Simulation summary

## L12 Pd3Ti in #221
PBEsol results
remark: without LO-TO splitting
highest Γ-point phonon frequency: 220 1/cm

## zinc hexafluorotitanate in #225, (001) in-plane biaxial strain of -1.5%
PBEsol results
remark: without LO-TO splitting
highest Γ-point phonon frequency: 693 1/cm

## PbInScCl6 in #149
LDA results
remark: doubtful: it relaxed to a cell whose proportions differ from the given one's by over 8%; without LO-TO splitting
highest Γ-point phonon frequency: 287 1/cm

## SnAg4Sb in #123
PBEsol results
remark: without LO-TO splitting
highest Γ-point phonon frequency: 148 1/cm

## Ta2ZrC in #65, (001) in-plane biaxial strain of +2%
HSE06 results
remark: without LO-TO splitting
highest Γ-point phonon frequency: 755 1/cm

## Rh4As4Te3S in #8
PBEsol results
remark: without LO-TO splitting
highest Γ-point phonon frequency: 305 1/cm

## gamma-silicon nitride, uniaxially strained by +3% along [111]
PBEsol results
remark: without LO-TO splitting
highest Γ-point phonon frequency: 925 1/cm
experiment: unstrained Si3N4 (beta, P63/m): highest zone-centre phonon = 1045 cm⁻¹ (ceramic, 300 K, micro-Raman)

## zinc-blende SiGe in F-43m, +3.6% uniaxial strain along [001], other dimensions held
HSE06 results
remark: without LO-TO splitting
highest Γ-point phonon frequency: 409 1/cm
experiment: Si0.5Ge0.5 (diamond-type random alloy, Fd-3m): highest zone-centre phonon = 490 cm⁻¹ (film, 300 K, Raman scattering)

## Ir2Ti2Ca in #139
PET-OMat-S (machine-learned potential) results
remark: without LO-TO splitting
highest Γ-point phonon frequency: 290 1/cm

## Co2SbAsSe2 in #4, constrained to the Co2SbAsS2 lattice
PBEsol results
remark: without LO-TO splitting
highest Γ-point phonon frequency: 359 1/cm

## In2Sr2O2Te3 in #12, constrained to the Sr2Bi2O2Te3 lattice
PBEsol results
remark: without LO-TO splitting
highest Γ-point phonon frequency: 474 1/cm

## CuAu3 in #221, uniaxially strained by -3% along [111]
r2SCAN results
remark: without LO-TO splitting
highest Γ-point phonon frequency: 165 1/cm

## PtPd2MnO6 in #65, (001) in-plane biaxial strain of +1.5%
r2SCAN results
remark: without LO-TO splitting
highest Γ-point phonon frequency: 710 1/cm

## BaAgF6 in R-3m
HSE06 results
remark: without LO-TO splitting
highest Γ-point phonon frequency: 517 1/cm

## Cs2KRbAu2P2 in Pm
SevenNet-l3i5 (machine-learned potential) results
remark: without LO-TO splitting
highest Γ-point phonon frequency: 295 1/cm

## Na2ThAs2 in P-3m1
PBEsol results
remark: without LO-TO splitting
highest Γ-point phonon frequency: 197 1/cm